Calculated properties

- brookite titanium(IV) oxide, (001) in-plane biaxial strain of -3%: rigid-ion Morse (force field) volume 10 Å^3/atom; vs measured: unstrained TiO2 (Pbca): volume 10.72 Å³/atom (diffraction)
- NbWSe4 (P-6m2): optB88-vdW volume 22 Å^3/atom
- TaVO5 (C2/m, no. 12): GGA-PBE volume 13 Å^3/atom; vs measured: TaVO5 (Pnma): volume 16.19 Å³/atom (diffraction)
- La2Pd2ZnSn (Pc, no. 7), (100) in-plane biaxial strain of +2.4%: GGA-PBEsol volume 23 Å^3/atom
- WMoS2Se2 (Pm, no. 6): GFN1-xTB (tight binding) (remark: doubtful: it relaxed to a cell whose proportions differ from the given one's by over 8%) volume 18 Å^3/atom
- Cd2SSe (Cm, no. 8), ordered, space group Cm, 56% unlike pairs: WC volume 27 Å^3/atom
- SrSc2PbO6 (P4/mmm, no. 123), at a pressure of 3 GPa: BLYP volume 14 Å^3/atom
- InB2N3 (Fmm2, no. 42): DFT-LDA volume 10 Å^3/atom
- Sr2ZrRuO6 (C2/m, no. 12), under uniaxial strain of +2% in the [100] direction: GGA-PBE volume 13 Å^3/atom
- WO3 (P4/nmm): DFT-LDA volume 14 Å^3/atom; vs measured: volume 13.83 Å³/atom (diffraction)
- holmium diboride (P6/mmm, no. 191), (0001) in-plane biaxial strain of -1%: r²SCAN volume 12 Å^3/atom; vs measured: unstrained HoB2 (P6/mmm): volume 11.85 Å³/atom (diffraction)
- Mo2SSe3 (P-3m1, no. 164), (0001) in-plane biaxial strain of +0.8%: PBE+D3(BJ) volume 19 Å^3/atom
- indium(II) telluride (I4/mcm, no. 140): LAK volume 37 Å^3/atom; vs measured: InTe (Fm-3m): volume 29.22 Å³/atom (diffraction)
- TiVNbN3 (P3m1): SCAN volume 10 Å^3/atom
- hexagonal close-packed metallic silver, (0001) in-plane biaxial strain of -1%: revPBE+D3(BJ) volume 16 Å^3/atom; vs measured: unstrained Ag (P63/mmc): volume 17.81 Å³/atom (diffraction)
- ThBi2 (P4/nmm): r²SCAN volume 32 Å^3/atom; vs measured: volume 31.27 Å³/atom (diffraction)